Computed values

## rhombohedral SrNi₂As(0001) surface (space group R3̄m), NSP calculation
PBEsol results
work function: 2.47 eV

## tetragonal Mg₄Ag₃AuSb₄ (space group I4̄c2)
r2SCAN+rVV10 results
density: 6.93 g/cm³
energy above competing phases: 36 meV/atom
cohesive energy: 2.93 eV/atom

## tetragonal Cu₂ZnGeTe₄ (space group I4̄2m)
r2SCAN+rVV10 results
volume: 26.8 Å³ per atom

## rhombohedral Ag₃Au₃Ge₁₀P₁₂(011̄2) surface (space group R3m)
r2SCAN results
remark: may be polar
surface energy: 0.85 J/m²

## monoclinic SrLaZrTaO₄N₂ (space group Pc)
HSE06 results
calculated least direct gap: 2.62 eV
calculated band gap with spin-orbit coupling: 2.58 eV
density: 7.27 g/cm³
energy above competing phases: 21 meV/atom

## NiZnAl10Ge2 (space group I4mm)
PBEsol results
density: 4.04 g/cm³
energy above competing phases: 67 meV/atom
states at Fermi level: 0.35 per eV per atom

## LiZrIrSn (space group F-43m)
r2SCANh results
volume: 16.7 Å³ per atom

## L12 Ni₃Sn
r2SCAN, at 300 K with vibrations results
volume at 300 K with vibrations by r2SCAN: 12.70 Å³ per atom
lab value: volume 13.03 Å³/atom (diffraction)

## cubic Li₁₂MgZn₁₂In₄Ge₁₆ (space group I4̄3m)
r2SCAN, for the best-conducting or the mean polarisation results
energy of the lowest plasmon for the best-conducting or the mean polarisation: 2.32 eV

## cubic Ti₁₂Ir₂PtSi (space group Fm3̄)
r2SCAN results
largest atomic moment: 0.27 μB
magnetisation: 0.00 T
size of the spin polarisation at Fermi level: 0.00 %
lead of parallel spins over the best other order: -6 meV per magnetic atom

## beta-gallium monosulfide (space group P6₃/mmc)
HSE06+D3 results
calculated least direct gap: 2.76 eV
density: 4.05 g/cm³
energy above competing phases: -86 meV/atom
lab value: smallest direct gap 3.05 eV, density 3.86 g/cm³ (298 K)

## Li5MgZnAs3 (space group P3m1), bands: r2scan, direction: fastest, kelvin: 300, field: 100, length: 50
Monte Carlo on r2SCAN's valleys results
maximum drift velocity of electrons: 1.13 10⁷ cm/s
field at which electrons reach 90% of their maximum velocity: 96 kV/cm
fall of the electrons' velocity between the field of its maximum and twice that field: 17 %
drift velocity of electrons at 100 kV/cm: 1.04 10⁷ cm/s
mean energy of electrons at 100 kV/cm: 0.114 eV
mean velocity of electrons over their first 50 nm at 100 kV/cm: 1.01 10⁷ cm/s

## rhombohedral silver cobaltite (AgCoO₂) (space group R3̄m)
r2SCAN+U results
volume: 10.3 Å³ per atom

## L12 Ni₃Pt(111) surface (space group Pm3̄m)
r2SCAN results
work function: 4.91 eV

## orthorhombic carborundum (SiC) (space group Pbca)
HSE06 results
formation energy: -0.18 eV per atom
lab value: SiC (F-43m): formation enthalpy -73.1 kJ/mol, or -0.379 eV per atom (give or take 0.033, at 298 K)

## triclinic Cu₅V₂O₈ (space group P1̄)
r2SCANh results
calculated band gap: 0.79 eV

## cubic trifluoramine (NF₃) (space group Fd3̄)
r2SCAN+rVV10 results
volume: 16.1 Å³ per atom

## monoclinic NaYSnTe₃ (space group C2/m)
r2SCAN+rVV10 results
shear modulus: 24 GPa
Young's modulus: 60 GPa

## NaGaSb2 (space group P-421m)
r2SCAN+rVV10 results
volume: 32.2 Å³ per atom

## orthorhombic Ti₃Ru₃AsP₂(011) surface (space group Pnma)
r2SCAN+rVV10 results
surface energy: 2.16 J/m²

## VReS4 (space group Pbcm)
r2SCAN+rVV10 results
formation energy: -0.92 eV per atom

## cubic Y₂CS (space group Fd3̄m)
HSE06 results
calculated band gap: 0.37 eV

## orthorhombic LS2 (Li₂Si₂O₅) (space group Ccc2)
r2SCAN results
calculated band gap: 5.95 eV

## orthorhombic Ba₂CeS₄ (space group Pbam)
r2SCAN+rVV10 results
lattice thermal conductivity along a at 300 K by the Boltzmann equation in r2SCAN: 3.04 W/(m K)
lattice thermal conductivity along b at 300 K by the Boltzmann equation in r2SCAN: 3.17 W/(m K)
lattice thermal conductivity along c at 300 K by the Boltzmann equation in r2SCAN: 5.12 W/(m K)
free path beyond which half of the heat is carried at 300 K by the Boltzmann equation in r2SCAN: 40.8 nm
mean lattice thermal conductivity with one isotope of each element at 300 K by the Boltzmann equation in r2SCAN: 3.80 W/(m K)
share of the heat-carrying phonons' scattering that is by four-phonon collisions at 300 K by the Boltzmann equation in r2SCAN: 7.1 %